We ran PBEsol+DMFT on the nickel zirconium oxide NiZrO$_{3}$ (R$\bar{3}$, No. 148) (in the unit cell of NiTiO$_{3}$) and found that its maximum dynamically screened moment of a d shell in the paramagnetic state is 1.827 Bohr magnetons and its maximum short-time (τ = 0) d-shell moment is 1.878 Bohr magnetons. When Bi$_{3}$SbV$_{4}$O$_{16}$ (P2, No. 3) (ε$_{biax}$ = +1.6% in the (100) plane) is calculated with DFT-r2SCAN (remark: doubtful: two programs disagree under PBEsol), the hole conductivity effective mass (directional harmonic mean) is 1.395 m_e. We ran DFT-HSE06 on CrRu$_{8}$ intermetallic (I4/mmm, No. 139) and found that its elastic stiffness constant C$_{33}$ is 512.5 GPa, its elastic stiffness constant C$_{44}$ is 236.4 GPa, its Poisson's ratio from the Hill-averaged bulk and shear moduli is 0.278, its speed of sound (longitudinal, polycrystalline) is 6.936 km/s, its transverse acoustic velocity v$_{T}$ in polycrystalline form is 3.845 km/s and its θ$_{D}$ from the mean sound velocity is 541.1 K. We ran DFT-HSE06 on GdTe2 (P4/nmm) (+2% uniaxial strain along [001]) and found that its total magnetic moment per atom is 2.33 μ_B/atom. We ran DFT-r2SCAN on Cd4STe3 (R3m) and found that its atomic volume is 32.7 Å^3/atom. When Ti$_{4}$CoAu intermetallic (P4/mmm, No. 123) is calculated with DFT-PBEsol, the total magnetic moment per atom is 0.05 μ_B/atom. We ran revTPSS on HfSr$_{3}$GeO$_{7}$ (I4mm, No. 107) (remark: doubtful) and found that its hole conductivity effective mass (directional harmonic mean) is 1.469 m_e. When Y$_{6}$FeBi$_{2}$ intermetallic (P$\bar{6}$2m, No. 189) is calculated with DFT-PBEsol, the DOS near E$_{F}$ (about ±0.2 eV) is 1.017 states/eV per atom, the spin polarization around the Fermi energy is 14.38 % and the largest on-site spin moment is 1.332 Bohr magnetons. We ran BEEF-vdW on the strontium copper titanium selenide Sr$_{2}$Cu$_{2}$TiSe$_{5}$ (C2/m, No. 12) and found that its calculated band gap is 0.00 eV. When AgGa$_{5}$ intermetallic (I4/mcm, No. 140) is calculated with PET-OMat-S (machine-learned potential) (remark: without LO-TO splitting), the highest-frequency Γ mode without LO–TO splitting is 190 cm^-1. We ran DFT-PBEsol on enargite Cu$_{3}$AsS$_{4}$ and found that its formation energy is -0.24 eV/atom. In the lab, Cu3AsS4 (Pmn21) shows a formation enthalpy of -172.2 kJ/mol (powder, 298 K, EMF). We ran DFT-PBEsol on Zr3Ni4Ge4 (Immm) and found that its atomic volume is 14.7 Å^3/atom. When Si$_{6}$CSn$_{4}$Ge (P1, No. 1) (ε$_{biax}$ = -1.5% in the (010) plane) is calculated with DFT-r2SCAN, the distance from Sn to its farthest first-shell neighbor is 2.637 Å and the (010) out-of-plane strain is 0.808 %. When Ag$_{2}$MgBaAs$_{2}$O$_{8}$ (P$\bar{3}$, No. 147) (in the unit cell of BaMgAg$_{2}$V$_{2}$O$_{8}$) is calculated with DFT-PBEsol, the calculated band gap is 1.61 eV. We ran rigid-ion Morse (force field) on ordered Ge$_{0.5}$Si$_{0.5}$O$_{2}$ (Cmmm, No. 65) and found that its atomic volume is 8.9 Å^3/atom. When the scandium silver vanadium telluride Sc$_{3}$Ag$_{3}$VTe$_{8}$ (R$\bar{3}$m, No. 166) (at 1.5 GPa) is calculated with DFT-r2SCAN, the DOS near E$_{F}$ (about ±0.4 eV) is 0.330 states/eV per atom, the spin polarization around the Fermi energy is 40.71 % and the largest on-site spin moment is 1.884 Bohr magnetons. When CrCoCuCd intermetallic (P4/nmm, No. 129) is calculated with DFT-PBEsol, the atomic volume is 13.3 Å^3/atom. We ran LDA (VWN) on PuPt (R-3m) (remark: not the ground state) and found that its DOS near E$_{F}$ (about ±0.2 eV) is 2.352 states/eV per atom, its avg. Fermi velocity v$_{F}$ is 2.417 10⁵ m/s, its spin polarization around the Fermi energy is 35.32 % and its largest on-site spin moment is 3.804 Bohr magnetons. When CdLa2MnO6 (R3) (R3 order with 43% unlike pairs) is calculated with DFT-HSE06, the ρ is 6.815 g/cc, the mean NN distance is 2.034 Å, the a is 5.809 Å and the lattice parameter c is 27.08 Å. We ran DFT-HSE06 on Ag$_{2}$SrGeS$_{2}$Se$_{2}$ (P1, No. 1) (P1 chemical order, 50% hetero-pairs) and found that its atomic volume is 24.4 Å^3/atom. We ran DFT-HSE06 on Sn2Cd3Se3Te2 (R3m) and found that its calculated lowest direct bandgap is 1.542 eV. We ran rVV10 on C$_{4}$H$_{5}$F$_{2}$NO$_{2}$ (P2$_{1}$/c, No. 14) (at 1.5 GPa) and found that its calculated band gap is 5.38 eV. When CdPbF6 (R-3) is calculated with DFT-HSE06, the calculated band gap is 3.68 eV. When the silver thallium vanadium fluoride AgTlVF$_{6}$ (F$\bar{4}$3m, No. 216) is calculated with DFT-r2SCAN, the spin polarization around the Fermi energy is 100 % and the largest on-site spin moment is 1.021 Bohr magnetons.